First-principles data

When the (11-20) surface of LiInTe2 in P3m1 (11.3 Å film) is calculated with HSE06 hybrid DFT, the ionization potential is 5.90 eV.
We ran DFT (PBEsol) on a (11-20)-oriented In3NP2 surface in No. 156 (5.9 Å film) and found that its ionization potential is 5.08 eV.
When a sheet of BiSb3Se3Te3 in No. 8 (2 layers) is calculated with RPBE+D3 (remark: doubtful), the ionization potential is 4.56 eV.
When a (001)-oriented rock-salt SnSe surface (6.0 Å film) is calculated with DFT (PBEsol), the ionization potential is 4.24 eV. In experiments on SnSe (orthorhombic (GeS-type, Pnma)), the ionisation energy is 4.92 eV ((100) face, XPS secondary cut-off).
When a (110)-oriented zinc-blende ZnS surface in No. 216 (3.9 Å film) is calculated with DFT (PBE), the ionization potential is 6.14 eV. In experiments on it, the ionisation energy is 7.5 eV ((110) face, photoemission).
When the (10-10) facet of lanthanum yttrium oxide (LaYO3) in No. 155 (3.5 Å film) is calculated with DFT (PBEsol), the ionization potential is 4.97 eV.
When the (001) surface of rutile HfO2 in P42/mnm (4.8 Å film) is calculated with HSE03, the ionization potential is 5.64 eV.
We ran r2SCAN meta-GGA on the (10-10) facet of aluminum nitride (AlN) (13.5 Å film) and found that its ionization potential is 5.84 eV. In the lab, AlN (P63mc) shows an ionisation energy of 9.5 eV (air-exposed epitaxial film, unchanged after sputter and anneal, synchrotron ARUPS).
We ran LAK on a (11-20)-oriented ordered Ga0.5Al0.5P surface in No. 156 (9.7 Å film) and found that its ionization potential is 6.01 eV.
When the (100) surface of ZrO2 in P42/nmc (5.4 Å film) is calculated with DFT (PBE), the ionization potential is 4.93 eV.
When the (001) surface of Li4PH in I41/a (12.1 Å film) is calculated with HSE06@PBE, the ionization potential is 3.83 eV.
We ran PBE+D3(BJ) on a sheet of GeP in No. 12 (1 layer) (remark: doubtful: the result may owe much to the strain of another method's geometry) and found that its ionization potential is 5.53 eV.
We ran DFT-LDA on a sheet of nickel vanadium oxide (NiV2O6) in No. 12 (1 layer) and found that its ionization potential is 6.57 eV.
When a sheet of BiSbSeTe2 in No. 160 (3 layers) is calculated with HSE06@PBE (remark: doubtful), the ionization potential is 4.81 eV.
When the (101) facet of cadmium indium selenide (CdIn2Se4) in No. 121 (5.2 Å film) is calculated with DFT (PBE), the ionization potential is 6.05 eV.
We ran DFT (PBE) on a (100)-oriented ordered Sn0.5Si0.5O2 surface in No. 82 (10.5 Å film) and found that its ionization potential is 7.96 eV.